First-principles data

DFT-HSE06 gives Mn3STe2 (space group P3m1, No. 156) a largest atomic spin magnetic moment of 4.558 μB.
MS2 gives Mg2MnSe3 (space group Imm2, No. 44) a largest atomic spin magnetic moment of 4.262 μB.
PBEsol+SOC predicts that H4CrO2I2 (space group Pmna, No. 53) (at a pressure of 2.5 GPa) has a largest atomic spin magnetic moment of 3.600 μB and a largest absolute orbital contribution to an atom's magnetic moment of 0.007 μB.
TPSS gives RbCuMnTe2 (space group I-4m2, No. 119) a largest atomic spin magnetic moment of 4.154 μB.
WC gives CuCrO2 (space group P63/mmc) (spins up-down-up-down) a largest atomic spin magnetic moment of 2.658 μB and a magnetic energy difference ΔE vs. the FM-start calculation of -2.965 meV per Cr atom. Experimentally, CuCrO2 (R-3m) has an ordered moment of 2.8 μB (single crystal, for Cr, 5 K, neutron diffraction).
DFT-PBEsol gives BaTi2InO6 (space group Cm, No. 8) a largest atomic spin magnetic moment of 0.314 μB.
vdW-DF-cx predicts that SrFe2O4 (space group Imma, No. 74) has a largest atomic spin magnetic moment of 3.682 μB.
TASK gives MnCr2O8 (space group P-3, No. 147) (up-up-down magnetic order) a largest atomic spin magnetic moment of 2.962 μB.